{"compound": "olivine-type Cd2GeO4", "space_group": "Pnma", "measured": "volume = 13.54 Å³/atom (diffraction)", "method": "vdW-DF3-opt2", "volume [Å3/atom]": 13.9}
{"compound": "CsSbS2", "space_group": "P21/c", "measured": "volume = 32.64 Å³/atom (diffraction)", "method": "BLYP", "remark": "it relaxed far from the starting structure", "volume [Å3/atom]": 70.0}
{"compound": "La2O2Te", "space_group": "I4/mmm", "measured": "volume = 22.13 Å³/atom (diffraction)", "method": "vdW-DF-cx", "volume [Å3/atom]": 21.7}
{"compound": "orthorhombic SnSe", "space_group": "Pnma", "measured": "SnSe (Fm-3m): volume = 27.27 Å³/atom (diffraction)", "method": "optB88-vdW", "volume [Å3/atom]": 28.1}